DFT results

Q: What does DFT-HSE06 give for MgCdHg3S5 in R3m?
A: The a is 4.153 Å, the unit cell dimension c is 50.61 Å, the mass per unit volume is 5.924 g/cm³ and the avg. NN distance r_NN is 2.526 Å.

Q: What does DFT-PBEsol give for beta-cobalt pyroarsenate (at 5 GPa) (remark: without LO-TO splitting)?
A: The top zone-centre optical mode is 951 1/cm.

Q: What does DFT-PBEsol give for Pb₅S₆Sr in #12 (remark: doubtful)?
A: The ⟨ε_∞⟩ is 13.32 and the long-wavelength refractive index n_∞ averaged over polarisation directions is 3.650.

Q: What does AM05 give for Na2NiZnO4 in P2/m (-1.2% uniaxial strain along [100])?
A: The density of states N(E) averaged over approximately E_F ± 0.2 eV is 0.417 states/eV per atom.

Task: estimate the r2SCAN+rVV10 result for C₄Hg₄N₇P in #1.
Answer: ⟨d_NN⟩ for P 1.746 Å

Q: What does DFT-PBEsol give for AlAsSZn in #160?
A: The V/N is 21.1 Å3/atom.

Task: estimate the DFT-HSE06 result for OPt₂STe₂ in #8.
Answer: computed band gap E_g 0.00 eV

Q: What does DFT (LDA) give for ordered PbS₀.₂Se₀.₈ in #139?
A: The computed band gap E_g is 0.26 eV.

Experiment gives SnS (Pnma) a volume of 24.54 Å³/atom (diffraction).
Task: estimate the DFT (LDA) result for alpha-tin monosulfide.
Answer: V/N 23.0 Å3/atom

Q: What does r2SCAN+D3(BJ) give for ordered Ba₀.₅Sr₀.₂₅Ca₀.₂₅O in #10?
A: The computed minimum direct band gap is 2.740 eV.

Task: estimate the TASK result for Al₃As₂Ga₃P₄ in #25.
Answer: harmonic average of the effective mass of holes over crystal directions 0.325 m0

Q: What does DFT-r2SCAN give for ordered Sc₀.₅In₀.₅N in #59?
A: The a is 3.253 Å, the lattice parameter b is 4.587 Å, the unit cell dimension c is 6.435 Å, the mass per unit volume is 6.495 g/cm³ and the avg. NN distance r_NN is 2.252 Å.

Task: estimate the TPSS result for Al₂NP in #31 (remark: doubtful).
Answer: harmonic average of the effective mass of holes over crystal directions 0.364 m0

Task: estimate the DFT-PBEsol result for CdSiF6 in R-3 (on the lattice of HgSiF6) (remark: without LO-TO splitting).
Answer: top zone-centre optical mode 688 1/cm

Task: estimate the DFT-r2SCAN result for Ca2PF in Pmmn.
Answer: formation energy per atom -2.41 eV/atom

Task: estimate the DFT-PBEsol result for KO₃Sn in #99.
Answer: formation energy per atom -1.24 eV/atom

Task: estimate the DFT-PBEsol result for FeRuSnZr in #216 (+2.4% uniaxial strain along [110], other dimensions held) (remark: without LO-TO splitting).
Answer: top zone-centre optical mode 219 1/cm

Q: What does MACE-MPA-0 (machine-learned potential) give for dihafnium sulfide in #194 (-1.5% biaxial strain in the (0001) plane) (remark: without LO-TO splitting)?
A: The top zone-centre optical mode is 278 1/cm.

Task: estimate the DFT-r2SCAN result for Fe₂Ni₉V in #71 (remark: doubtful).
Answer: mass per unit volume 8.804 g/cm³, avg. NN distance r_NN 2.471 Å, a 3.489 Å, lattice parameter b 7.066 Å, unit cell dimension c 10.57 Å and average bond length from V to its 12 closest atoms 2.480 Å

Task: estimate the MN15-L result for Al₂FeIr₂PdTi₂ in #115.
Answer: magnetic moment 0.13 μB/atom

Task: estimate the HISS result for Mo₃N₄V in #187.
Answer: computed band gap E_g 0.00 eV

Q: What does MN15 give for CdPbS₃SeSn₂ in #6?
A: The computed minimum direct band gap is 1.547 eV.

Q: What does PET-OMat-S (machine-learned potential) give for AsLaMn₂Sb in #63 (remark: doubtful: it relaxed to a cell whose proportions differ from the given one's by over 8%; without LO-TO splitting)?
A: The top zone-centre optical mode is 274 1/cm.

Q: What does DFT-r2SCAN give for Co₃V₂ in #139?
A: The formation energy per atom is -0.04 eV/atom.

Task: estimate the HISS+SOC result for Pt₂W in #139 (on the lattice of TaPt2).
Answer: computed band gap E_g 0.00 eV

Task: estimate the DFT-PBEsol result for ScAuO2 in P63/mmc (remark: without LO-TO splitting).
Answer: top zone-centre optical mode 692 1/cm

Task: estimate the DFT (LDA) result for S₂Se₂TiW in #160 (on the lattice of WSnS2Se2).
Answer: computed band gap E_g 0.00 eV

Q: What does PET-MAD-S 1.6 (machine-learned potential) give for BiCl₆K₂Li in #146 (remark: doubtful)?
A: The formation energy per atom is -1.81 eV/atom.

Q: What does BEEF-vdW give for Hf2SnPtSe8 in P2/m?
A: The formation energy per atom is -0.76 eV/atom.

Q: What does DFT-r2SCAN give for AgCuZr₄ in #123?
A: The computed band gap E_g is 0.00 eV.

Task: estimate the WC result for Mg2SnGeAs4 in I-4.
Answer: computed minimum direct band gap 0.501 eV

Task: estimate the DFT-HSE06 result for In₄NiPd in #123.
Answer: frequency of the lowest Γ-point optical mode (negative values denote imaginary frequencies) 79.80 1/cm